Simulation summary

Task: estimate the Tersoff (force field) result for wurtzite GaN (at 12 GPa).
Answer: volume per atom 10.8 Å3/atom
When GaN (P63mc) at ambient pressure is measured, the volume is 11.52 Å³/atom (diffraction).

Task: estimate the DFT (PBE) result for fluorite-type CoSi2 (at 15 GPa).
Answer: volume per atom 11.9 Å3/atom
As measured, CoSi2 (Fm-3m) at ambient pressure has a volume of 12.87 Å³/atom (diffraction).